We ran PET-OMAD-S (machine-learned potential) on BeAg₂PbTe₃Se (P1, #1) and found that its ΔE<sub>f</sub> is -0.12 eV/atom.
We ran hybrid DFT (HSE06) on LiBaSeH (P4/nmm) and found that its calculated minimum direct band gap is 2.975 eV and its directional harmonic mean hole mass ⟨1/m<sub>h</sub>*⟩⁻¹ is 0.524 m0.
We ran r2SCAN+D3(BJ) on KBe<sub>2</sub>BO<sub>3</sub>F<sub>2</sub> (R32) and found that its calculated bandgap energy is 6.95 eV. Experimentally, it has an optical gap of 8.45 eV (UV absorption edge).
We ran hybrid DFT (HSE06) on PbS2 (I4/mcm) (+3.6% uniaxial strain along [100]) and found that its calculated bandgap energy is 0.54 eV.